Computed values

ordered Hf0.5Ti0.5S1.5Se0.5 [No. 6], +1.5% biaxial strain in the (100) plane; r2SCAN+D3(BJ); E_strained − E_unstrained: 4.695 meV per atom; ⟨σ_∥⟩ (tension positive): 2.448 GPa
N5Nb2Ta2V [No. 187], -3% biaxial strain in the (0001) plane; DFT (PBEsol); electronic density of states near the Fermi level (within about 0.2 eV): 0.077 states/eV per atom; E_strained − E_unstrained: 48.67 meV per atom; ⟨σ_∥⟩ (tension positive): -26.46 GPa
hcp copper, +4.5% biaxial strain in the (0001) plane; DFT (r2SCAN); lowest q = 0 optical phonon frequency ν_opt (minus sign if imaginary): 126.5 1/cm
CoFeGaRu [No. 216]; DFT (LDA); electronic density of states near the Fermi level (within about 0.4 eV): 0.819 states/eV per atom; spin polarisation of the electronic states near the Fermi level: 17.67 %; maximum local spin moment: 2.753 μB
Al6NiRh3 [No. 38], at 12 GPa; hybrid DFT (HSE06); V/N: 12.6 Å^3/atom
ordered Mg0.25Cd0.75Te0.25Se0.75 [No. 160]; PBE0-1/3; computed band gap: 2.95 eV
C12H20CoN2O12 [C2/m], at 2 GPa; r2SCAN+rVV10; magnetic moment per atom: 0.06 μB per atom
ordered Mg2Sn0.5Si0.5O4 [No. 156], +2% uniaxial strain along [1-100], other dimensions held; DFT (r2SCAN); direction-averaged hole mass m_h (harmonic mean): 3.497 m_0; E_strained − E_unstrained: 1.615 meV per atom; applied uniaxial stress (σ > 0 for tension): 2.606 GPa
trizinc divanadate [No. 12]; DFT (PBEsol); ΔH_f: -1.94 eV per atom
ZrTiMn2Co2 [Imm2]; DFT (PBEsol); V/N: 12.8 Å^3/atom
Cu4W [No. 87], on the lattice of WNi4; DFT (PBEsol); electronic density of states near the Fermi level (within about 0.2 eV): 0.863 states/eV per atom; elastic tensor component C11: 340.1 GPa; elastic tensor component C12: 228.9 GPa; elastic tensor component C13: 308.8 GPa; elastic tensor component C33: 305.6 GPa; elastic tensor component C44: 108.2 GPa
As4CaGa2Sr2 [No. 12], -3.6% biaxial strain in the (001) plane; HSE12s; computed lowest direct bandgap: 0.430 eV
MoTe4Ti [No. 10], on the lattice of HfTiTe4; hybrid DFT (HSE06); magnetic moment per atom: 0.39 μB per atom
F6FeNb [No. 225], spins alternating (111) planes; DFT (PBEsol); V/N: 16.0 Å^3/atom [observed: F6FeNb (R-3): volume 14.92 Å³/atom (diffraction)]
CdNaPS4 [No. 82]; SevenNet-0 (machine-learned potential) (remark: without LO-TO splitting); top zone-centre optical mode: 470 1/cm
ordered Cs0.5Na0.5BiTi2O6 [No. 38], -0.5% biaxial strain in the (001) plane; DFT (PBEsol); V/N: 13.6 Å^3/atom
CI3F3Si [C2/m]; r2SCAN+D3(BJ); effective mass of electrons: 1.14 m_0
CaMgO6Zr2 [No. 31]; rigid-ion Morse (force field); V/N: 12.3 Å^3/atom
C5H8F4N2O [C2/c], at 2 GPa; DFT (LDA); computed band gap: 3.97 eV
CaGaLaSn [No. 38]; AM05; electronic density of states near the Fermi level (within about 0.2 eV): 0.557 states/eV per atom; mean Fermi velocity ⟨v_F⟩: 3.020 10⁵ m/s
Cd6HgTe7 [No. 119]; DFT (r2SCAN); direction-averaged hole mass m_h (harmonic mean): 0.179 m_0
PbB2Se4 [I422]; DFT (r2SCAN); ΔH_f: -0.31 eV per atom
Ga2SeTe3Zn [No. 5]; GLLB-SC; effective mass of electrons: 0.17 m_0
Ag3Al2Sr [No. 191], +3% uniaxial strain along [0001], other dimensions held; DFT (r2SCAN); computed band gap: 0.00 eV
Au2CuSn4 [No. 12], +4.5% biaxial strain in the (010) plane, other dimensions held; DFT (PBEsol); electronic density of states near the Fermi level (within about 0.2 eV): 0.394 states/eV per atom; ⟨σ_∥⟩ (tension positive): 5.680 GPa
CaCoAgSi2 [I-4m2]; hybrid DFT (HSE06); ΔH_f: -0.33 eV per atom
Ge3Sn4C3 [R3m], at 2.5 GPa; BEEF-vdW; computed band gap: 0.00 eV
Sn4SO7 [R3]; DFT (PBEsol); median energy of optical excitations: 5.097 eV
CoNi8Pt2 [No. 12]; DFT (PBEsol); magnetic moment per atom: 0.69 μB per atom
Li2AuSb [F-43m], +1.5% uniaxial strain along [110], other dimensions held; SevenNet-l3i5 (machine-learned potential); E_strained − E_unstrained: 0.848 meV per atom; applied uniaxial stress (σ > 0 for tension): 0.970 GPa
CaSeTeZn [No. 160]; DFT (r2SCAN); V/N: 31.6 Å^3/atom
Al2As8BiIn8Sb [No. 6]; PET-MAD-S 1.6 (machine-learned potential); ΔH_f: -0.34 eV per atom